Calculated properties

According to PET-MAD-S 1.6 (machine-learned potential), CdAs2 (space group I4122) (-2% biaxial strain in the (001) plane) has a cell volume per atom of 24.9 Å³/atom. According to HSE06 hybrid DFT, trigonal LiScTe₂ (space group P-3m1) has a cell volume per atom of 25.7 Å³/atom. According to r2SCAN meta-GGA, t-HfO₂ has a cell volume per atom of 11.1 Å³/atom. Experiment gives HfO2 (P21/c) a volume of 11.53 Å³/atom (diffraction). At the vdW-DF-cx level, monoclinic NiPdAg₂O₄ (space group P2/m) (biaxially strained by +2% in the (001) plane) shows a cell volume per atom of 12.7 Å³/atom. At the PET-MAD-S 1.6 (machine-learned potential) level, rhombohedral Pb₃SnS₄ (space group R-3m) (P = 2 GPa) shows a cell volume per atom of 25.4 Å³/atom. According to HISS, trigonal Li₃AlGa₂O₆ (space group P-31m) has a cell volume per atom of 8.6 Å³/atom. According to r2SCAN meta-GGA, delafossite PdCoO₂ has a cell volume per atom of 10.3 Å³/atom. At the DFT (PBEsol) level, orthorhombic Cu₂MnSiSe₄ (space group Fmm2) shows a cell volume per atom of 21.0 Å³/atom. According to HSE06 hybrid DFT, tetragonal Ba₅In (space group P4/mmm) (biaxially strained by -1.2% in the (100) plane) has a cell volume per atom of 57.2 Å³/atom. According to optB86b-vdW, trigonal SiP (space group P-3m1) has a cell volume per atom of 20.5 Å³/atom. When SiP (Cmc21) is measured, the volume is 20.64 Å³/atom (293 K, diffraction). According to DFT-LDA, tetragonal Au₂Ag₃ (space group I4/mmm) (P = 3 GPa) has a cell volume per atom of 16.0 Å³/atom. According to MACE-MPA-0 (machine-learned potential), trigonal ScLaPt₂Al₂ (space group P-3m1) (P = 4 GPa) has a cell volume per atom of 19.7 Å³/atom. According to PET-MAD-S 1.6 (machine-learned potential), Ba2RhCu2 (space group R-3m) has a cell volume per atom of 31.7 Å³/atom. At the r2SCAN meta-GGA level, tetragonal ordered BeZnS₀.₅Te₁.₅ (space group P-4m2) shows a cell volume per atom of 23.2 Å³/atom. At the PET-OMat-S (machine-learned potential) level, orthorhombic ordered AlP₀.₂₅As₀.₇₅ (space group Pmm2) shows a cell volume per atom of 22.8 Å³/atom. At the PET-OMat-S (machine-learned potential) level, K3Bi3Te2SSe3 (space group Cm) shows a cell volume per atom of 33.0 Å³/atom.